r²SCAN+rVV10 predicts that Tl4HgI6 (tetrathallium mercury hexaiodide) in #128 has a crystal density of 7.32 g/cm³, an energy above the convex hull of competing phases of -19 meV atom⁻¹ and an E_coh of 2.36 eV/atom.

Boltzmann equation in r²SCAN predicts that SmAl3(BO3)4 in R32 (temperature: 300) has an orientationally averaged κ_lat at 300 K from r2SCAN of 10.2 W m⁻¹ K⁻¹, a r2SCAN BTE phonon thermal conductivity κ_ph in the direction of poorest heat conduction at 300 K of 9.83 W m⁻¹ K⁻¹, a κ_L anisotropy (max/min) at 300 K from the r²SCAN phonon BTE of 1.06, an average phonon linewidth-to-frequency ratio at 300 K from the Boltzmann transport equation with r2SCAN of 1.0 % and a fractional contribution of intermode tunnelling to κ_ph at T = 300 K from the phonon Boltzmann equation in r2SCAN of 6 %.

HSE06 gives SrGeSeS in #26 a theoretical E_g^dir of 1.19 eV.

r2SCAN gives Ba3Ti3O6(BO3)2 in #157 a theoretical VBM–CBM gap of 3.03 eV.

r2SCAN gives marcasite-type osmium diphosphide a r2SCAN-BTE orientationally averaged lattice thermal conductivity at 300 K in the isotopically pure limit of 39.80 W m⁻¹ K⁻¹ and a Γ_4ph/Γ_total of heat-carrying phonons at 300 K (r2SCAN, BTE) of 1 %.

r2SCAN predicts that NaCaAu4 in #216 has a volume of 20.6 Å³ per atom.

r²SCAN+rVV10 predicts that VO2(ClO2) in #1 has a volume of 13.1 Å³ per atom.

rev-vdW-DF2 gives RbNbOI4 in C2 a magnetic moment per atom of 0.00 Bohr magnetons per atom.

HSE06 predicts that Ca2RhH5 in #107 has a theoretical E_g^dir of 1.45 eV.

r2SCAN predicts that CaPd2H2 in #71 has a formation enthalpy of -0.45 eV/atom.

r2SCAN gives HfS2 (hafnium disulphide) in #141 a volume of 23.6 Å³ per atom.

r²SCAN+rVV10 predicts that double perovskite Cs2AgAsCl6 in Fm-3m has an electron density-of-states effective mass of 0.89 m0, an effective electron mass m_n* in the direction of lowest mass of 0.36 m0, a maximum directional electron effective mass of 0.36 m0, a CB to CB+1 separation ΔE at the CBM k-point of 2.28 eV, a hole density-of-states effective mass of 1.12 m0 and a lowest hole effective mass in any crystal direction of 0.42 m0.

Boltzmann equation in PET-OMat (on a structure that the potential relaxed and DFT didn't) predicts that RbCeON in #160 (temperature: 300) has an average lattice thermal conductivity at 300 K from the Boltzmann transport equation with a machine-learned potential of 4.20 W m⁻¹ K⁻¹, a κ_L along the highest-κ_L direction (BTE, MLIP, 300 K) of 5.00 W m⁻¹ K⁻¹, a smallest principal value of the MLIP-based BTE lattice thermal conductivity tensor at 300 K of 2.60 W m⁻¹ K⁻¹, a lattice thermal conductivity anisotropy ratio κ_max/κ_min at 300 K (BTE, machine-learned potential) of 1.94, a mean lattice contribution to the thermal conductivity at 300 K with all elements monoisotopic (Boltzmann equation, machine-learnt potential) of 4.20 W m⁻¹ K⁻¹ and a mean frequency-normalised phonon linewidth at 300 K from MLIP-based Boltzmann transport of 3.5 %.

time-dependent LDA predicts that ReB2C in #12 has a main EELS peak energy (TDDFT) of 27.0 eV.

r²SCAN+rVV10 predicts that Zn2BeI6 in #21 has a formation enthalpy of -0.66 eV/atom.

PBE predicts that ZrRu3C in #221 has a magnetic moment per atom of 0.00 Bohr magnetons per atom.

r²SCAN+D4 gives alpha-bismuth(I) iodide a crystal density of 6.75 g/cm³ and an energy above the convex hull of competing phases of 11 meV atom⁻¹.

isotropic Eliashberg theory in r²SCAN gives Th2Pb in #139 an isotropic Eliashberg T_c (r2SCAN) of 0.0 K.

In the lab, PbBi2S4 (galenobismutite, Pnma) shows a density of 7.195 g/cm³ (calculated from unit cell, X-ray cell). PBEsol predicts that PbBi2S4 in #166 has a crystal density of 6.95 g/cm³.

r2SCAN predicts that BaPbAl4O8 in #44 has an electron effective mass of 1.13 m0.

Experimentally, TaBO4 (I41/amd) has a volume of 8.82 Å³/atom (diffraction). r2SCAN predicts that zircon-type tantalum orthoborate has a volume of 8.8 Å³ per atom.

r2SCAN gives LiHoCu2Cl6 in #31 (no spin) a volume of 23.5 Å³ per atom.

r2SCAN gives LiBa2Ge3 in P6/mmm a fraction of incident solar radiation absorbed by a flat surface of 62 %, a −ε_1/ε_2 at 300 nm of 0.00, an optical reflectance for 300 nm light of 37 %, a visible light transmittance of a film 10 nm thick of 40 % and a 300 nm reflectivity contrast between light polarizations of 13 points.

PBEsol predicts that Li2Cd2In in R3m has a volume of 19.0 Å³ per atom.

r2SCAN predicts that Li2Sb in #59 has a transparency bandwidth above the lowest plasmon energy of 0.00 eV, an energy width of the hyperbolic regime of 2.15 eV, a chroma of 20, a L* colour parameter of 73, a colour coordinate a* of -6 and a b* of 19.

r²SCAN+rVV10 predicts that Sr2CaSi3P6 in I-42d has a volume of 22.3 Å³ per atom.

r²SCAN, of the electrons alone, at long wavelengths predicts that NaPa3O8 in #139 has a linear birefringence of 0.018 and an index of refraction (n) of 2.320.

r²SCAN+rVV10 predicts that Cu4Te3Se in #25 has a formation enthalpy of -0.09 eV/atom.

When CaMgSi2O6 (C2/c) is measured, the density is 3.3 g/cm³ (diopside, monoclinic). r2SCAN gives diopside (calcium magnesium disilicate) in #15 a crystal density of 3.27 g/cm³, an energy above the convex hull of competing phases of -16 meV atom⁻¹ and an E_coh of 6.21 eV/atom.

r2SCAN gives Zn2AlSbN4 in #7 a formation enthalpy of -0.41 eV/atom.

vdW-DF-cx predicts that BaCdS2 in #36 has a magnetic moment per atom of 0.00 Bohr magnetons per atom.

r²SCAN, of the electrons alone, at long wavelengths predicts that LiHg2InTe4 in I-42m has a linear birefringence of 0.010 and an index of refraction (n) of 3.014.